Computed values

At the DFT-PBEsol level, orthorhombic CaO6PbTiZr [Pmm2] shows a lowest optical phonon at the zone centre (negative if imaginary) of 42.53 cm⁻¹.
At the PET-OMAD-S+D3(BJ) (machine-learned potential) level, trigonal MgS3Zn2 [P3m1] (biaxial ε_∥ = +3%, (0001) plane) shows a lowest optical phonon at the zone centre (negative if imaginary) of 60.37 cm⁻¹.
At the DFT-PBE level, InAlN2 [P3m1] shows a lowest optical phonon at the zone centre (negative if imaginary) of 144.2 cm⁻¹.
At the revPBE+D3(BJ) level, cubic Li3Zn [Fm-3m] shows a lowest optical phonon at the zone centre (negative if imaginary) of 228.3 cm⁻¹.
According to PET-OMAD-S (machine-learned potential), Mg3Sb2 [P-3m1] has a lowest optical phonon at the zone centre (negative if imaginary) of 75.42 cm⁻¹.
At the SevenNet-l3i5 (machine-learned potential) level, orthorhombic Hf2NbO8Zr [Amm2] shows a lowest optical phonon at the zone centre (negative if imaginary) of 62.79 cm⁻¹.
At the MACE-MPA-0 (machine-learned potential) level, tetragonal Ca2InLiO4 [P4/mmm] shows a lowest optical phonon at the zone centre (negative if imaginary) of -187.2 cm⁻¹.
According to DFT (LDA), orthorhombic BaBiClO2 [Cmcm] (cell parameters taken from PbBiO2Cl) has a lowest optical phonon at the zone centre (negative if imaginary) of 76.84 cm⁻¹.
According to PET-MAD-S 1.6 (machine-learned potential), Pb2HfTiO6 [Pmm2] has a lowest optical phonon at the zone centre (negative if imaginary) of -45.64 cm⁻¹.
At the MACE-MPA-0 (machine-learned potential) level, rock salt SeY [Fm-3m] (biaxial ε_∥ = -1.2%, (001) plane) shows a lowest optical phonon at the zone centre (negative if imaginary) of 166.5 cm⁻¹.
At the PET-MAD-S 1.6 (machine-learned potential) level, OsRuAl4 [C2/m] (+1.2% shear strain between [010] and [100]) shows a lowest optical phonon at the zone centre (negative if imaginary) of 126.0 cm⁻¹.
At the PET-OMat-S (machine-learned potential) level, hexagonal AgAuBa2P2 [P-6m2] shows a lowest optical phonon at the zone centre (negative if imaginary) of 57.29 cm⁻¹.
At the PET-OMat-S+D3(BJ) (machine-learned potential) level, monoclinic CCl2P2Sr2 [C2/m] (biaxial ε_∥ = -2%, (001) plane) shows a lowest optical phonon at the zone centre (negative if imaginary) of 47.02 cm⁻¹.
According to DFT (LDA), MgCdF4 [Cmmm] has a lowest optical phonon at the zone centre (negative if imaginary) of -39.45 cm⁻¹.
At the PET-OMat-S (machine-learned potential) level, pyrite O2Ti shows a lowest optical phonon at the zone centre (negative if imaginary) of -233.5 cm⁻¹.
At the rev-vdW-DF2 level, monoclinic B2NP [C2/m] shows a lowest optical phonon at the zone centre (negative if imaginary) of 43.53 cm⁻¹.
According to DFT-PBEsol, LiBe2BO3F2 [R32] has a lowest optical phonon at the zone centre (negative if imaginary) of -240.4 cm⁻¹, a mean electronic relative permittivity of 2.424, a long-wavelength refractive index (mean over directions) of 1.557 and a birefringence (extraordinary less ordinary index) of -0.080.
At the r2SCAN+D3(BJ) level, 3R-S2W (biaxial ε_∥ = -0.75%, (0001) plane) shows a lowest optical phonon at the zone centre (negative if imaginary) of 302.0 cm⁻¹, a mean electronic relative permittivity of 10.69, a long-wavelength refractive index (mean over directions) of 3.269 and a birefringence (extraordinary less ordinary index) of -1.254. In experiments on S2W (P63/mmc), the size of the birefringence is 1.31 (roughly, optically negative, for light of 1,550 nm, by spectroscopic ellipsometry, on exfoliated multilayer flakes). In experiments on unstrained S2W (3R, R3m), the electronic permittivity is 19 (in the basal plane, 298 K, derived from reflectance at 0.83 um). In experiments on unstrained S2W (layered, uniaxial, P63/mmc), the refractive index is 2.44 (at 1550 nm, along c, spectroscopic ellipsometry).
According to SevenNet-l3i5 (machine-learned potential), lonsdaleite Si has a lowest optical phonon at the zone centre (negative if imaginary) of 124.5 cm⁻¹.
According to PET-MAD-S 1.6 (machine-learned potential), tetragonal AuCuNb2Si4 [P-4m2] has a lowest optical phonon at the zone centre (negative if imaginary) of 63.88 cm⁻¹.
According to DFT-PBE, AlB2-type MgB2 [P6/mmm] has a lowest optical phonon at the zone centre (negative if imaginary) of 335.0 cm⁻¹.
At the PBEsol+D3 level, rhombohedral LuNaS2 [R-3m] (+2.4% shear deformation between [1-100] and [11-20]) shows a lowest optical phonon at the zone centre (negative if imaginary) of 140.1 cm⁻¹.
According to DFT (LDA), wurtzite GaSb [P6_3mc] has a lowest optical phonon at the zone centre (negative if imaginary) of 36.46 cm⁻¹.
At the PET-MAD-S 1.6 (machine-learned potential) level, W2Mo3N5 [P-6m2] shows a lowest optical phonon at the zone centre (negative if imaginary) of 44.76 cm⁻¹.